- CrCoNiPt (Pmmm): PBEsol+SOC (remark: doubtful) calculated bandgap 0.0 eV
- Mg2AgInSe4(010) (Cm), 6.4 Å film: HSE06 calculated bandgap 1.8 eV
- Y2CuSe(100) (Cmcm), 15.4 Å film: vdW-DF3-opt1 calculated bandgap 0.0 eV
- ordered LaSi0.5Ge0.5 (P2_1/m): HSE03 calculated bandgap 0.0 eV
- WPt8 (I4/mmm), (001) surface, 3.9 Å film: r2SCAN+SOC calculated bandgap 0.0 eV
- Fr4TlBr5 (I4), (110) surface, 16.0 Å film: MS0 calculated bandgap 4.2 eV
- Li2SOH2 (Pmn21): revM06 calculated bandgap 6.0 eV
- Ru5AuGa6 (Immm): HSE06 calculated bandgap 0.0 eV
- AgHg2GaSe4 (I-42m): HSE06 calculated bandgap 0.6 eV
- Rb5AgO2S (P4/mmm): r²SCAN calculated bandgap 1.7 eV
- ordered Si0.5Ge0.375Sn0.125 (Cm): optB88-vdW calculated bandgap 0.0 eV
- AgSnInSe3(010) (Cmcm), 13.4 Å film: HSE06 calculated bandgap 1.8 eV
- FeSi (Pm-3m), (110) surface, 5.8 Å film: HSE06 calculated bandgap 0.0 eV [experiment: bulk FeSi (B20, P213): band gap 0.06 eV (approximate value)]
- K2PdCdHgCl8 (Cm): GW (G0W0 from r2SCAN) calculated bandgap 4.3 eV
- Ca2LaSbO6(001) (P2_1/c), 8.2 Å film: HSE06 (remark: doubtful: the cells may differ in a second way, such as a distortion that only some of them made, so their differences needn't come from the stated change) calculated bandgap 4.5 eV
- Ca3PdAl3Ge2(10-10) (P-62m), 6.0 Å film: PBEsol calculated bandgap 0.0 eV
- Sr2SnI6 (C2/m), nanosheet, 2 layers: HISS+SOC calculated bandgap 3.2 eV
- KLiO (Cmce): HSEsol calculated bandgap 3.9 eV
- NbIr3(10-10) (P6_3/mmc), 9.6 Å film: HSE06 calculated bandgap 0.0 eV
- Sr2Fe2OSe2F2(100) (I4/mmm), 6.0 Å film: HSE06 (remark: doubtful: the result may owe much to the strain of another method's geometry) calculated bandgap 0.0 eV
- CsVI3(10-10) (P6_3/mmc), 13.8 Å film: HSE06 (remark: not the ground state) calculated bandgap 3.4 eV
- orthorhombic SrCuO2: HSE06 calculated bandgap 0.0 eV [experiment: band gap 1.42 eV (single crystal, 300 K, polarized absorption)]
- HfTaSb2 (P2_1): LDA calculated bandgap 0.0 eV
- Sc2ZrPd3(110) (P4/mmm), 4.6 Å film: HSE06 calculated bandgap 0.0 eV